When CoNi4Al5 (P3m1) (-2.4% biaxial strain in the (0001) plane) is calculated with PBEsol, the a-axis lattice constant is 2.646 angstrom, the c-axis lattice parameter is 19.91 angstrom, the calculated density is 5.893 g/cm³, the average distance from each atom to its closest neighbor is 2.420 angstrom, the minimum distance from Al to its nearest neighbors is 2.403 angstrom and the longest Al bond length in the first coordination shell is 2.814 angstrom.
We ran PBEsol on Np2Se5 (P42/nmc, tetragonal) and found that its a-axis lattice constant is 5.396 angstrom, its c-axis lattice parameter is 10.31 angstrom, its calculated density is 9.608 g/cm³ and its average distance from each atom to its closest neighbor is 2.735 angstrom. As measured, it has a = 5.449, c = 10.643 Å (100 K, diffraction).